{"formula": "NaLa3Zn4Sn4", "sg": "P-6m2, hexagonal", "xc": "PBEsol", "bulk elastic modulus [GPa]": 54}
{"formula": "LiMgOF", "sg": "P4/mmm, tetragonal", "xc": "r²SCAN", "bulk elastic modulus [GPa]": 105}
{"formula": "NiCrO4", "sg": "Cmcm", "xc": "r²SCAN+U", "bulk elastic modulus [GPa]": 85}
{"formula": "TaNi2Cu", "sg": "C2/m, monoclinic", "xc": "r²SCAN", "bulk elastic modulus [GPa]": 212}
{"formula": "Mo10Ru15Ir14Zn21", "sg": "C2/m, monoclinic", "xc": "r²SCAN", "bulk elastic modulus [GPa]": 227}
{"formula": "Zr2Si2SbTe", "sg": "P4/nmm, tetragonal", "xc": "r²SCAN", "bulk elastic modulus [GPa]": 101}
{"formula": "BaRu2Al9", "sg": "P6/mmm, hexagonal", "xc": "r²SCAN", "bulk elastic modulus [GPa]": 84}
{"formula": "Y3Ge2Si", "sg": "Cmcm, orthorhombic", "xc": "r²SCAN", "bulk elastic modulus [GPa]": 88}
{"formula": "Bi12HfO20", "sg": "I23, cubic", "xc": "r²SCAN", "bulk elastic modulus [GPa]": 60}
{"formula": "Li7BiSe2", "sg": "P63/mmc, hexagonal", "xc": "r²SCAN", "bulk elastic modulus [GPa]": 30}
{"formula": "InTi3N2", "sg": "P63/mmc, hexagonal", "xc": "r²SCAN", "bulk elastic modulus [GPa]": 179}
{"formula": "BaThS3", "sg": "Pnma", "xc": "r²SCAN", "bulk elastic modulus [GPa]": 58}
{"formula": "Zr12Co15Al32", "sg": "P4/mmm, tetragonal", "xc": "r²SCAN", "bulk elastic modulus [GPa]": 138}
{"formula": "TiAl12", "sg": "Cmmm, orthorhombic", "xc": "r²SCAN", "bulk elastic modulus [GPa]": 99}
{"formula": "W3Os2SiC", "sg": "Fd-3m, cubic", "xc": "PBEsol", "bulk elastic modulus [GPa]": 356}
{"formula": "ThAgAsO", "sg": "R-3m, rhombohedral", "xc": "r²SCAN", "bulk elastic modulus [GPa]": 106}
{"formula": "Ca4La5Ge10", "sg": "Cmmm", "xc": "r²SCAN", "bulk elastic modulus [GPa]": 61}
{"formula": "CuInSe2", "sg": "P3m1, trigonal", "measured": "CuInSe2 (chalcopyrite, I-42d): bulk modulus = 53.6 GPa", "xc": "r²SCAN+rVV10", "bulk elastic modulus [GPa]": 72}
{"formula": "CoGaAl2", "sg": "P42/mnm, tetragonal", "xc": "r²SCAN+rVV10", "bulk elastic modulus [GPa]": 121}
{"formula": "Be2Si2C3", "sg": "I-4m2, tetragonal", "xc": "r²SCAN", "bulk elastic modulus [GPa]": 221}
{"formula": "GdY6HfSi8O28", "sg": "P1, triclinic", "xc": "r²SCAN", "bulk elastic modulus [GPa]": 116}
{"formula": "Ti4AlSnB3N", "sg": "P-6m2, hexagonal", "xc": "r²SCAN", "bulk elastic modulus [GPa]": 162}
{"formula": "Mo3ZnSi5", "sg": "C2, monoclinic", "xc": "r²SCAN", "bulk elastic modulus [GPa]": 208}
{"formula": "Li5IrPd4In6", "sg": "F-43m, cubic", "xc": "r²SCAN+rVV10", "bulk elastic modulus [GPa]": 95}
{"formula": "HfSiO4", "sg": "Cmcm, orthorhombic", "xc": "r²SCAN", "bulk elastic modulus [GPa]": 118}
{"formula": "AlZrTe", "sg": "P4/nmm, tetragonal", "xc": "r²SCAN", "bulk elastic modulus [GPa]": 86}
{"formula": "ScZrBi", "sg": "I4/mmm, tetragonal", "xc": "r²SCAN+rVV10", "bulk elastic modulus [GPa]": 82}
{"formula": "Co3NiIr2", "sg": "C2/m", "xc": "r²SCAN", "bulk elastic modulus [GPa]": 260}
{"formula": "PdTeSe", "sg": "P3m1, trigonal", "xc": "r²SCAN+rVV10", "bulk elastic modulus [GPa]": 68}
{"formula": "Sr2LuNbO6", "sg": "P21/c", "xc": "r²SCAN", "bulk elastic modulus [GPa]": 154}
{"formula": "MnSi", "sg": "Pnma", "measured": "MnSi (P213): bulk modulus = 164 GPa", "xc": "r²SCAN", "bulk elastic modulus [GPa]": 100}
{"formula": "Sc4Zr3WN8", "sg": "R-3m, rhombohedral", "xc": "PBEsol", "bulk elastic modulus [GPa]": 254}